## SiGa (Fm3̄m, #225)
SevenNet-0 (machine-learned potential) results
formation energy from the elements: 0.14 eV per atom

## VNbO₄ (P4̄m2, #115)
WC results
remark: doubtful: it includes the strain energy of another functional's geometry
formation energy from the elements: -2.54 eV per atom

## HfSiTe (P4/nmm, #129)
PBE+D3(BJ) results
formation energy from the elements: -0.78 eV per atom

## Ce₂SbBi (R3̄m, #166)
PET-OMat-S (machine-learned potential) results
formation energy from the elements: -0.93 eV per atom

## AgRu₃Si₂ (P6/mmm, #191)
SevenNet-l3i5 (machine-learned potential) results
formation energy from the elements: -0.02 eV per atom

## SrCoSeO2 (P4/mmm)
DFT (PBE) results
formation energy from the elements: -0.98 eV per atom

## HfZr2Si3C6 (P31m)
MACE-MPA-0 (machine-learned potential) results
formation energy from the elements: 0.01 eV per atom

## K₅SrCaP₃ (I4̄m2, #119)
DFT (PBE) results
formation energy from the elements: -0.50 eV per atom

## Y3AlN4 (Cmmm), Immm order with 42% unlike pairs
PW91 results
remark: doubtful: it includes the strain energy of another functional's geometry
formation energy from the elements: -1.43 eV per atom

## HfZrO4 (I41/a)
DFT (PBE) results
remark: doubtful: it includes the strain energy of another functional's geometry
formation energy from the elements: -3.46 eV per atom

## TaNbMo2C2 (P3m1), P3m1 order with 20% unlike pairs
DFT-LDA results
formation energy from the elements: -0.37 eV per atom

## Na₂Li₂TeSe (R3m, #160)
r2SCAN meta-GGA results
formation energy from the elements: -1.18 eV per atom

## 4H-SnS₂
PBE+D3(BJ) results
formation energy from the elements: -0.55 eV per atom
experiment: SnS2 (P-3m1): formation enthalpy = -150 kJ/mol (298 K, thermochemical tables)

## Au8WSSe6 (P3m1)
PET-OMAD-S (machine-learned potential) results
remark: doubtful: it includes the strain energy of another functional's geometry
formation energy from the elements: 0.38 eV per atom

## K₂AgF₄ (Cmmm, #65)
DFT-LDA results
remark: doubtful: it includes the strain energy of another functional's geometry
formation energy from the elements: -2.10 eV per atom

## HfMo₂SnO₈ (P4̄m2, #115)
DFT (PBE) results
formation energy from the elements: -2.06 eV per atom

## HfPdTe4 (P2/m)
r2SCAN meta-GGA results
remark: doubtful: it includes the strain energy of another functional's geometry
formation energy from the elements: -0.56 eV per atom

## Hf₂S₃Se (P3m1, #156)
r2SCAN meta-GGA results
remark: doubtful: it includes the strain energy of another functional's geometry
formation energy from the elements: -1.51 eV per atom

## Re₃Si (Pm3̄n, #223)
MACE-MPA-0 (machine-learned potential) results
formation energy from the elements: 0.26 eV per atom
experiment: Re3Si (phase not stated): formation enthalpy = -12.6 kcal/mol (298 K)

## Ti₄CoAl₇ (Pmmm, #47)
DFT (PBE) results
remark: not the ground state
formation energy from the elements: -0.41 eV per atom

## Sr₂SiN₂Cl₂ (C2/m, #12)
SevenNet-0 (machine-learned potential) results
formation energy from the elements: -1.39 eV per atom

## PbGa (I4̄m2, #119)
DFT (PBE) results
formation energy from the elements: 0.15 eV per atom

## Mo₂CrN₃ (Cmc2₁, #36)
MACE-MPA-0 (machine-learned potential) results
formation energy from the elements: -0.41 eV per atom

## WSiC₂ (P3m1, #156)
DFT (PBEsol) results
formation energy from the elements: 0.24 eV per atom